DFT results

When GeSiC2 in P-4m2, no. 115 ((001)-plane biaxial strain: -1.5%) is calculated with LDA, the reciprocal of the direction-averaged inverse hole effective mass is 0.428 m_0, the strain energy per atom is 6.649 meV/atom and the average in-plane normal stress (+ tensile, − compressive) is -6.429 GPa. We ran HSE03 on Ti2PbBaO6 in Amm2, no. 38 ((001)-plane biaxial strain: +0.75%) and found that its calculated min. direct gap is 3.486 eV. Experimentally, GaN (P63mc) has a volume of 11.52 Å³/atom (diffraction). When zinc-blende GaN in F-43m is calculated with GFN1-xTB (tight binding), the volume is 12.9 Å3/atom. When B5N2As3 in Imm2, no. 44 (at a pressure of 8 GPa) is calculated with PET-OMat-S (machine-learned potential), the volume is 10.0 Å3/atom. We ran HSE on TiSi3O8 in C2 and found that its calculated min. direct gap is 6.373 eV. When MnCu2GeO4 in Pc, no. 7 is calculated with r²SCAN, the magnetic moment per atom is 0.00 μB per atom. When AlIn5Sb6 in P3m1, no. 156 is calculated with r²SCAN, the calculated min. direct gap is 0.268 eV. In experiments on FeSi (phase not stated), the saturation moment per atom is 0.1 μB (5 K, disordered alloy, per Fe atom, magnetisation measurements). When FeSi in F-43m is calculated with LDA, the magnetic moment per atom is 0.00 μB per atom. We ran GGA-PBEsol on TaMoCo6 in P4/mmm and found that its lattice constant a is 5.053 angstrom, its lattice constant c is 3.568 angstrom, its calculated density is 11.49 g/cc, its mean NN distance is 2.496 angstrom, its minimum first-shell coordination distance d_min of Mo is 2.498 angstrom and its longest Mo bond length in the first coordination shell is 2.527 angstrom. When Ga3AlO6 in R3, no. 146 ((0001)-plane biaxial strain: +3%) is calculated with PET-OMat-S (machine-learned potential), the volume is 10.1 Å3/atom. When CdPd2Ti in P4/mmm, no. 123 is calculated with GGA-PBEsol, the formation enthalpy is -0.52 eV per atom. We ran PBE+D3(BJ) on CdI2-type NiTe2 ((10-10)-plane biaxial strain: +1.5%) (remark: without LO-TO splitting) and found that its top zone-centre optical mode is 220 cm^-1. When ZrTi3Si3Ge in Pm is calculated with GGA-PBE (remark: doubtful: it includes the strain energy of another functional's geometry), the formation enthalpy is -0.74 eV per atom. When Ge2SSe in Pmn21, no. 31 is calculated with r²SCAN, the reciprocal of the direction-averaged inverse hole effective mass is 0.300 m_0. We ran EAM (force field) on Al2CoTi in Fm-3m, no. 225 (remark: without LO-TO splitting) and found that its top zone-centre optical mode is 251 cm^-1. When PdZrSi2 in Pmn21, no. 31 (+2% uniaxial strain parallel to [001]) is calculated with GGA-PBEsol, the electronic DOS in a window of about ±0.2 eV centered on the Fermi energy is 0.286 states/eV per atom, the strain energy per atom is 3.715 meV/atom and the uniaxial tensile stress (negative in compression) is 3.719 GPa.